First-principles data

r2SCANh predicts that LiMgVO₄ (#63) has a band gap calculated with the r2SCANh hybrid functional of 4.68 eV. When LiMgVO4 (Cmcm) is measured, the band gap is 3.43 eV (powder, UV-Vis diffuse reflectance).